At the r2SCAN meta-GGA level, monoclinic CaMnTiN3 (C2/m) shows an atomic volume of 11.6 Å^3/atom.

At the r2SCAN+rVV10 level, AuRhGe2S6 (C2/c) shows an atomic volume of 21.1 Å^3/atom.

According to r2SCAN meta-GGA, SrCoSb2S5 (P21/c) has an atomic volume of 24.8 Å^3/atom.

At the r2SCAN+rVV10 level, monoclinic Mn2Zn3Sb4 (Cm) shows an atomic volume of 22.6 Å^3/atom.

At the r2SCAN+rVV10 level, monoclinic BiInO3 (P21/c) shows an atomic volume of 14.4 Å^3/atom. When BiInO3 (Pna21) is measured, the volume is 13.99 Å³/atom (diffraction).

At the r2SCAN meta-GGA level, orthorhombic NaAuHfO3 (Imma) shows an atomic volume of 18.1 Å^3/atom.

According to HSE06+D3, CdTe (Pbam) has an atomic volume of 32.9 Å^3/atom. As measured, CdTe (F-43m) has a volume of 34.01 Å³/atom (diffraction).

According to r2SCAN+rVV10, NiAu2As2 (P-1) has an atomic volume of 16.6 Å^3/atom.

At the r2SCAN meta-GGA level, monoclinic ScSiO3 (P21/c) shows an atomic volume of 11.8 Å^3/atom.

At the r2SCAN meta-GGA level, chondrodite Mg5Si2O8F2 shows an atomic volume of 10.4 Å^3/atom. As measured, Mg5Si2O8F2 (P21/c) has a volume of 10.29 Å³/atom (296 K, diffraction).

According to r2SCAN meta-GGA, monoclinic Fe5N (C2/m) has an atomic volume of 10.9 Å^3/atom.

At the r2SCAN meta-GGA level, V8C7 (Fmmm) (no spin) shows an atomic volume of 9.5 Å^3/atom.